Simulation summary

MACE-MPA-0 (machine-learned potential) run on Ba₂TlSbO₆ [No. 123] finished: bulk modulus B_0 = 98 GPa
DFT-PBEsol run on NbMn₃Ga₂C₂ [No. 156], spins ferromagnetic finished: electronic density of states near the Fermi level (within about 0.4 eV) = 0.625 states/eV per atom, spin polarization near the Fermi level = -11.70 %, highest spin moment of any atom = 2.133 μ_B
BEEF-vdW run on In2Se [P63/mmc], at 4 GPa finished: electronic density of states near the Fermi level (within about 0.2 eV) = 0.386 states/eV per atom
LAK run on MoRh₃Pt₄ [No. 139] finished: electronic density of states near the Fermi level (within about 0.2 eV) = 1.238 states/eV per atom
DFT-PBEsol run on Ga₄NP₂As [No. 8], -1.5% uniaxial strain along [001] finished: mean atomic volume = 18.0 A^3/atom
DFT-r2SCAN run on Sr3Ta2HfO9 [P-3m1] finished: formation enthalpy = -3.28 eV/atom
rev-vdW-DF2 run on GeTiSe₃ [No. 148], at 4.5 GPa finished: calculated energy gap = 0.00 eV
DFT (LDA) run on CdZnS₂ [No. 156], -1% biaxial strain in the (0001) plane finished: hole eff. mass (directional harmonic avg.) = 0.440 m_e, ΔE vs. the undeformed cell = 1.583 meV per atom, half-trace of the in-plane stress tensor (compression negative) = -1.194 GPa
DFT (LDA) run on Ba2MnZn2As2O2 [I4/mmm], spins ferromagnetic finished: electronic density of states near the Fermi level (within about 0.4 eV) = 0.297 states/eV per atom, spin polarization near the Fermi level = -68.18 %, highest spin moment of any atom = 3.595 μ_B
MVS run on beta-MoB, -1.6% uniaxial strain along [010] (remark: doubtful: the k-mesh, or the interpolation on it, may be too coarse) finished: electronic density of states near the Fermi level (within about 0.2 eV) = 0.433 states/eV per atom, average Fermi velocity = 5.897 10⁵ m/s
r²SCAN+rVV10 run on W₂RuCo₂Si₄ [No. 156] (remark: doubtful: the gap is so narrow that the bands may be inverted) finished: conduction-band effective mass = 0.97 m_e
DFT (LDA) run on CeRuFe [No. 74] finished: electronic density of states near the Fermi level (within about 0.2 eV) = 1.380 states/eV per atom, spin polarization near the Fermi level = -30.26 %, highest spin moment of any atom = 1.645 μ_B
DFT-r2SCAN run on Ru3Pt [I4/mmm], on the lattice of Co3Pt finished: calculated energy gap = 0.00 eV
revTPSS run on Ge₃P₄ [No. 215] finished: mean atomic volume = 20.3 A^3/atom
WC run on LiCrTe2 [P-3m1] finished: mean atomic volume = 22.3 A^3/atom
r²SCAN+rVV10 run on NiFe [No. 166] finished: electronic density of states near the Fermi level (within about 0.2 eV) = 0.926 states/eV per atom, average Fermi velocity = 3.630 10⁵ m/s, spin polarization near the Fermi level = -70.59 %, highest spin moment of any atom = 2.893 μ_B [measured: Fe0.5Ni0.5 (alloy, Fm-3m): ordered moment 2.6 μB (for Fe, neutron diffraction and magnetometry)]
rMS-RPBEl run on cubic BaMoO₃ finished: electronic density of states near the Fermi level (within about 0.2 eV) = 0.391 states/eV per atom
DFT-PBEsol run on ZnTiN₂ [No. 156] finished: bulk modulus B_0 = 214 GPa
DFT-PBEsol run on La₂Mn₃ZnSi₄ [No. 115], no spin finished: lattice parameter along the a axis = 4.017 Å, ρ = 6.227 g/cm^3, avg. NN distance r_NN = 2.512 Å
DFT-PBEsol run on BaGa2GeO6 [R-3] finished: mean atomic volume = 13.8 A^3/atom
DFT-HSE06 run on GaAl₃N₄ [No. 44] finished: calculated energy gap = 4.00 eV [measured: Al0.75Ga0.25N (alloy, wurtzite, P63mc): band gap 5.25 eV (film, 300 K, deep-UV photoluminescence)]
AM05 run on MgAg₂GeS₄ [No. 121] finished: conduction-band effective mass = 0.17 m_e
DFT-PBEsol run on W₃NP [No. 140] finished: lowest zone-center optical phonon frequency (negative if imaginary) = -78.80 1/cm
DFT-PBEsol run on Ta₃Mn₈Mg [No. 156], on the lattice of Ta3Mn8Zn finished: magnetic moment = 0.05 Bohr magnetons per atom